Task: estimate the r2SCAN result for BiLi2AsF12 (P-1) (+1.6% biaxial strain in the (001) plane).
Answer: electron effective mass m* 1.98 m0

Task: estimate the r2SCAN+rVV10 result for 1T-HfSe2 (P-3m1) (+2.4% shear strain between [11-20] and [0001]) (remark: doubtful).
Answer: electron effective mass m* 0.43 m0

Q: What does PBE give for α-Ga2O3 (R-3c) (-1% biaxial strain in the (11-20) plane)?
A: The electron effective mass m* is 0.21 m0.
When Ga2O3 (alpha (corundum, rhombohedral), R-3c) is measured, the electron mass is 0.297 m_e (film, in the basal plane, infrared ellipsometry).

Task: estimate the PBE result for AlGaN2 (P3m1) (-2% uniaxial strain along [1-100]).
Answer: electron effective mass m* 0.24 m0

Task: estimate the optB88-vdW result for MoWS4 (Pmma) (at 4 GPa).
Answer: electron effective mass m* 0.55 m0

Q: What does r2SCAN give for SnHfPb2O6 (I4mm)?
A: The electron effective mass m* is 0.32 m0.

Q: What does PBE+D3(BJ) give for BiTaF8 (Cmmm) (remark: doubtful)?
A: The electron effective mass m* is 1.17 m0.

Q: What does PBE+D3 give for 3R-GaSe (-1% biaxial strain in the (0001) plane)?
A: The electron effective mass m* is 0.12 m0.
As measured, unstrained GaSe (phase not stated) has an electron mass of 1.6 m_e (along c).

Q: What does PBE give for AlGa2InO6 (R3) (-1% biaxial strain in the (0001) plane)?
A: The electron effective mass m* is 0.24 m0.

Task: estimate the GFN1-xTB (tight binding) result for HfSi4C5 (Cm) (remark: doubtful).
Answer: electron effective mass m* 1.03 m0

Task: estimate the rev-vdW-DF2 result for In2ClI (Amm2) (+0.75% uniaxial strain along [010]).
Answer: electron effective mass m* 0.27 m0

Q: What does PBE give for MoNa2O4 (Cmcm) (remark: doubtful)?
A: The electron effective mass m* is 4.98 m0.

Task: estimate the PBE+D3(BJ) result for In6TeSe2S3 (Cm) (-3.6% uniaxial strain along [100], other dimensions held).
Answer: electron effective mass m* 0.11 m0

Task: estimate the WC result for rutile GeO2 (P4_2/mnm) (+1.6% uniaxial strain along [100], other dimensions held).
Answer: electron effective mass m* 0.18 m0

Q: What does PBEsol give for AlLu4LiSe8 (F-43m) (-2.4% biaxial strain in the (110) plane)?
A: The electron effective mass m* is 0.28 m0.

Task: estimate the PBE result for Al2GaBP4 (Cm).
Answer: electron effective mass m* 0.56 m0